DFT results

Calculations on monoclinic SnSrS2 [#14] (300 K) with r²SCAN+rVV10 yield a lattice thermal conductivity of 2.4 W m⁻¹ K⁻¹, a lattice thermal conductivity κ_pure of isotopically pure material of 2.4 W m⁻¹ K⁻¹, a κ_L at 100 nm grain size of 1.8 W m⁻¹ K⁻¹, a phonon thermal diffusivity of 1.6 mm²/s, a C_V/V of 1.50 MJ/(m³ K) and a heat-capacity-weighted mean anharmonic linewidth relative to frequency (%) of 1.9.
With r²SCAN, we obtain for Ca2P2S6 [P21/c] (at 600 K) a lattice thermal conductivity of 0.77 W m⁻¹ K⁻¹, a lattice thermal conductivity κ_pure of isotopically pure material of 0.77 W m⁻¹ K⁻¹, a κ_L at 100 nm grain size of 0.70 W m⁻¹ K⁻¹, a phonon thermal diffusivity of 0.43 mm²/s, a C_V/V of 1.79 MJ/(m³ K) and a heat-capacity-weighted mean anharmonic linewidth relative to frequency (%) of 6.2.
With r²SCAN, we obtain for tetragonal RuAlBiO6 [#102] (600 K) a κ_ph ∥ a of 5.0 W m⁻¹ K⁻¹, a phonon thermal conductivity along b of 5.0 W m⁻¹ K⁻¹ and a κ_L,c of 6.4 W m⁻¹ K⁻¹.
Calculations on rhombohedral ordered CdSe0.2S0.8 [#160] (300 K) with r²SCAN+rVV10 yield a κ_ph ∥ a of 6.7 W m⁻¹ K⁻¹, a phonon thermal conductivity along b of 6.7 W m⁻¹ K⁻¹ and a κ_L,c of 5.1 W m⁻¹ K⁻¹.
Calculations on ErCu3Fe4O12 [Im-3] (at 300 K) with r²SCAN+U yield a lattice thermal conductivity of 1.8 W m⁻¹ K⁻¹, a lattice thermal conductivity κ_pure of isotopically pure material of 1.9 W m⁻¹ K⁻¹, a κ_L at 100 nm grain size of 1.8 W m⁻¹ K⁻¹, a phonon thermal diffusivity of 0.57 mm²/s, a C_V/V of 3.19 MJ/(m³ K) and a heat-capacity-weighted mean anharmonic linewidth relative to frequency (%) of 5.2.
Calculations on O3-CoNaO2 [#166] (300 K) with r²SCAN+U yield a κ_ph ∥ a of 53 W m⁻¹ K⁻¹, a phonon thermal conductivity along b of 53 W m⁻¹ K⁻¹ and a κ_L,c of 16 W m⁻¹ K⁻¹. Experimentally, it has a thermal conductivity of 37 W/(m K) (in the basal plane, 300 K).
With r²SCAN, we obtain for tetragonal Bi2ErO4I [#123] (600 K) a lattice thermal conductivity of 2.5 W m⁻¹ K⁻¹, a lattice thermal conductivity κ_pure of isotopically pure material of 2.5 W m⁻¹ K⁻¹, a κ_L at 100 nm grain size of 2.2 W m⁻¹ K⁻¹, a phonon thermal diffusivity of 1.2 mm²/s, a C_V/V of 2.18 MJ/(m³ K) and a heat-capacity-weighted mean anharmonic linewidth relative to frequency (%) of 7.3.
With r²SCAN+U, we obtain for Ba3Fe2RhO9 [P63mc] (at 300 K) a lattice thermal conductivity of 3.0 W m⁻¹ K⁻¹, a lattice thermal conductivity κ_pure of isotopically pure material of 3.0 W m⁻¹ K⁻¹, a κ_L at 100 nm grain size of 2.3 W m⁻¹ K⁻¹, a phonon thermal diffusivity of 1.2 mm²/s, a C_V/V of 2.56 MJ/(m³ K) and a heat-capacity-weighted mean anharmonic linewidth relative to frequency (%) of 2.5.